DFT results

Q: What does r2SCAN+rVV10 give for Na2ZrSnTe4 (P2/c)?
A: The volume is 30.2 Å³ per atom.

Task: estimate the r2SCAN+rVV10 result for ordered LiMo3Se1.5S1.5 (P-3).
Answer: volume 19.5 Å³ per atom

Q: What does r2SCAN give for Mg10Ni3Pt27 (I4/m)?
A: The volume is 14.9 Å³ per atom.

Task: estimate the r2SCAN+U result for TlNi15CrSi7O32 (Cm).
Answer: volume 9.7 Å³ per atom

Q: What does r2SCAN+rVV10 give for Na4MoO4Te (P-42m)?
A: The volume is 22.4 Å³ per atom.

Q: What does r2SCAN give for K4PtO5 (C2)?
A: The volume is 17.5 Å³ per atom.

Q: What does HSE06+D3 give for CuBS2 (I-42d)?
A: The volume is 13.7 Å³ per atom.

Task: estimate the r2SCAN+rVV10 result for Ag2Te (Fd-3m).
Answer: volume 24.9 Å³ per atom
When Ag2Te (P21/c) is measured, the volume is 22.58 Å³/atom (295 K, diffraction).

Q: What does r2SCAN+rVV10 give for Be8Se9 (C2)?
A: The volume is 17.7 Å³ per atom.

Task: estimate the r2SCAN result for BaSr8CaSi4Se8 (P21/m).
Answer: volume 30.1 Å³ per atom

Task: estimate the HSE06 result for CuInGaO4 (P2/m).
Answer: volume 11.5 Å³ per atom

Q: What does r2SCAN give for BaSc2Se4 (Pnma)?
A: The volume is 26.0 Å³ per atom.

Task: estimate the r2SCAN result for Mg5Nb4O15 (P-3).
Answer: volume 10.8 Å³ per atom

Task: estimate the r2SCAN result for NaLiRh5Au5In20 (Cm).
Answer: volume 21.4 Å³ per atom

Task: estimate the r2SCAN result for NdPt3Be2 (Cmmm).
Answer: volume 16.0 Å³ per atom

Task: estimate the r2SCAN result for Ni4Mn3ScTi8O24 (R3).
Answer: volume 10.4 Å³ per atom